Computed values

In3Ga2AlP6(1 0 0) surface in C2, film 6.0 angstroms in thickness; PBE; calculated band-gap energy: 0.7 eV
SnGeSi2O8 in P1; SCAN; calculated band-gap energy: 3.8 eV
SiGe(1 0 0) surface in Pmma, H-terminated 15.8 Å slab; TPSS; calculated band-gap energy: 0.9 eV; vs measured: Si0.5Ge0.5 (alloy, amorphous): optical gap = 1.43 eV (film, hydrogenated a-Si,Ge:H, about 50 at.% Ge, magnetron sputtered, Tauc plot)
CaMgF4(0 1 0) surface in Cmmm, film 3.6 angstroms in thickness; LAK; calculated band-gap energy: 4.4 eV
Cu2MnSiS4 in Pmn2_1; HSEsol; calculated band-gap energy: 2.4 eV
Cd2HgSTe2(0 1 0) surface in Imm2, film 8.9 angstroms in thickness; r2SCAN; calculated band-gap energy: 1.0 eV
Bi2Te2Se in R-3m, free-standing 2D crystal, thickness of 3 layers; HSE06; calculated band-gap energy: 0.7 eV; vs measured: bulk Bi2Te2Se (R-3m): band gap = 0.3 eV
Al2InGa3As6 in Cm; HSE06; calculated band-gap energy: 1.5 eV
AlB3P2As2 in R3m; HSE06; calculated band-gap energy: 0.9 eV
ZrTaNbGa9 in Cm; PBEsol; calculated band-gap energy: 0.0 eV
beta-gallium(II) selenide in P6_3/mmc, free-standing 2D crystal, thickness of 3 layers; r2SCAN+D3(BJ); calculated band-gap energy: 1.9 eV; vs measured: GaSe (P63/mmc): band gap = 3.5 eV (film, doped, 1 layer, 77 K, scanning tunnelling spectroscopy)
indium monotelluride-I; optB86b-vdW; calculated band-gap energy: 0.0 eV; vs measured: band gap = 0.4 eV (tetragonal TlSe-type, 77 K, scanning tunnelling spectroscopy)
BaCu2As2 in I4/mmm, (100) surface, 8.4 Å film; r2SCAN+D3(BJ); calculated band-gap energy: 0.0 eV
Sn4Se5S3 in Cm, free-standing 2D crystal, thickness of 2 layers; LDA; calculated band-gap energy: 0.7 eV
anatase TiO2 in I41/amd; r2SCAN; calculated band-gap energy: 2.5 eV; vs measured: band gap = 3.2 eV (anatase, bulk)
Sn2Ge3Se2S3 in Cm; HSE06; calculated band-gap energy: 0.7 eV
CdI2-type cobalt dioxide, free-standing 2D crystal, thickness of 4 layers; LDA; calculated band-gap energy: 0.0 eV
HfO2 in P42/nmc; HSE06@PBE; calculated band-gap energy: 6.3 eV; vs measured: HfO2 (phase not stated): band gap = 5.9 eV
HfPtSSe3 in Pm; r2SCAN (remark: doubtful: the gap is so narrow that the bands may be crossed or inverted); calculated band-gap energy: 0.1 eV
ZrTi4N5 in Immm, (001) surface, 22.9 Å film; r2SCAN; calculated band-gap energy: 0.0 eV
TiIn in P-6m2; r2SCAN; calculated band-gap energy: 0.0 eV
ZrSSe, sheet; HSE06; calculated band-gap energy: 1.4 eV
Ga3Al2As2Sb3 in Cm; PBEsol; calculated band-gap energy: 0.3 eV
wurtzite InSb in P63mc, (10-10) surface, 4.0 Å film; WC; calculated band-gap energy: 1.1 eV; vs measured: bulk InSb (zincblende, F-43m): band gap = 0.18 eV (298 K)
tetradymite-type Sb2SeTe2; revPBE+D3; calculated band-gap energy: 0.0 eV; vs measured: band gap = 0.34 eV (296 K, optical transmission)
Ta2PdSe6 in C2/m, free-standing 2D crystal, 1L nanosheet; PBE; calculated band-gap energy: 0.0 eV; vs measured: bulk Ta2PdSe6 (C2/m): band gap = 0 eV (a metal, no gap)
lead carbonate, thin (010)-oriented layer, around 8 angstroms thick, outermost oxygen swapped out for sulfur; PBEsol; calculated band-gap energy: 2.2 eV
AlGa3P4 in P-43m; PBE0@PBE; calculated band-gap energy: 2.9 eV
wurtzite InAs in P63mc, (10-10) surface, 14.9 Å film; HSE03; calculated band-gap energy: 0.9 eV; vs measured: InAs (wurtzite, P63mc): band gap = 0.48 eV (nanostructure, 10 K, polarized photocurrent spectroscopy)
CeZr3O8 in Pm-3m; WC; calculated band-gap energy: 2.0 eV
SnGe2SiO8 in C2; HSE06@PBE; calculated band-gap energy: 4.8 eV
Heusler TiFe2Sn(1 1 0) surface, film 6.3 angstroms in thickness; LDA; calculated band-gap energy: 0.0 eV